Volume: theory against experiment

MnC6O2N10H8 (Aea2): calculated: r²SCAN+rVV10 9.39 Å³/atom | expt.: 9.71 Å³/atom (113 K, diffraction)
C5H8N2O (P-1): calculated: r²SCAN+rVV10 8.55 Å³/atom | expt.: 9.76 Å³/atom (293 K, diffraction)
beta′-AuZn: calculated: DFT-PBE 16.18 Å³/atom; hybrid DFT (HSE06) 15.87 Å³/atom; DFT-PBEsol 15.32 Å³/atom; DFT (LDA) 14.91 Å³/atom; DFT (r2SCAN) 15.63 Å³/atom | expt.: 15.48 Å³/atom (diffraction); 15.58 Å³/atom (diffraction); 16.23 Å³/atom (diffraction)
C5H8Cl8N6O4P6 (P-1): calculated: r²SCAN+rVV10 15.03 Å³/atom | expt.: 15.34 Å³/atom (120 K, diffraction)
RbVF4·2H2O (C2/c): calculated: r²SCAN+U 11.74 Å³/atom | expt.: 11.90 Å³/atom (diffraction)
KAuS5 (Ibam): calculated: DFT (r2SCAN) 25.62 Å³/atom; PET-OMat-S (machine-learned potential) 28 Å³/atom; r²SCAN+rVV10 24.28 Å³/atom; DFT-PBE 27.78 Å³/atom | expt.: 24.59 Å³/atom (diffraction)
BaMo2TeO9 (P21): calculated: r²SCAN+rVV10 13.83 Å³/atom; DFT (r2SCAN) 14.17 Å³/atom | expt.: 14.07 Å³/atom (293 K, diffraction); 14.02 Å³/atom (293 K, diffraction)
Cs2LiGaF6 (P-3m1): calculated: DFT (LDA) 15.61 Å³/atom; DFT-PBEsol 16.86 Å³/atom; hybrid DFT (HSE06) 17.62 Å³/atom; PBE0 17.59 Å³/atom; DFT-PBE 18.23 Å³/atom | expt.: 17.20 Å³/atom (diffraction)
K2Ni3S4 (Fddd): calculated: CHGNet 0.3.0 (machine-learned potential) 21.27 Å³/atom; DFT-PBE 21.69 Å³/atom; DFT (r2SCAN) 20.83 Å³/atom; DFT-PBEsol 20.08 Å³/atom; r²SCAN+rVV10 20.18 Å³/atom | expt.: 20.80 Å³/atom (diffraction)
BaBiO2I (Cmcm): calculated: hybrid DFT (HSE06) 25.61 Å³/atom; DFT-PBEsol 24.47 Å³/atom; PBE+D4 25.7 Å³/atom; DFT-PBE 26.3 Å³/atom; DFT (r2SCAN) 25.57 Å³/atom | expt.: 24.69 Å³/atom (diffraction)
Zn3(HPO4)(SeO3)2·H2O (P-1): calculated: DFT (r2SCAN) 11.57 Å³/atom | expt.: 11.59 Å³/atom (293 K, diffraction)
Pt2CdZn (P4/mmm): calculated: r²SCAN+D3(BJ)-ATM+SOC 15.4 Å³/atom; DFT-PBEsol 15.26 Å³/atom; DFT (r2SCAN) 15.55 Å³/atom; DFT (LDA) 14.8 Å³/atom; DFT-PBE 16.01 Å³/atom | expt.: 15.22 Å³/atom (diffraction)
Pd3P2S8 (P-3m1): calculated: DFT-PBEsol 23.3 Å³/atom; MS2 24.2 Å³/atom; r²SCANh 24.23 Å³/atom; hybrid DFT (HSE06) 25.8 Å³/atom; DFT (r2SCAN) 24.27 Å³/atom | expt.: 22.54 Å³/atom (diffraction)
NdSBr (P21/c): calculated: r²SCAN+D4 28.33 Å³/atom; DFT (r2SCAN) 28.61 Å³/atom; MACE-MPA-0 (machine-learned potential) 28.89 Å³/atom; DFT-PBEsol 26.9 Å³/atom; DFT-PBE 29.16 Å³/atom | expt.: 27.81 Å³/atom (diffraction)
aurostibite (AuSb2): calculated: DFT (LDA) 24.8 Å³/atom; DFT-PBE 25.99 Å³/atom; optB86b-vdW 25.56 Å³/atom; PET-MAD-S 1.6 (machine-learned potential) 25.7 Å³/atom; DFT (r2SCAN) 25.45 Å³/atom | expt.: 24.60 Å³/atom (diffraction)
AgHg3SbO6 (R-3c): calculated: DFT (r2SCAN) 15.42 Å³/atom; DFT-PBEsol 15.2 Å³/atom; SevenNet-l3i5+D3(BJ) (machine-learned potential) 15.46 Å³/atom; SCAN+rVV10 15.08 Å³/atom | expt.: 15.32 Å³/atom (293 K, diffraction)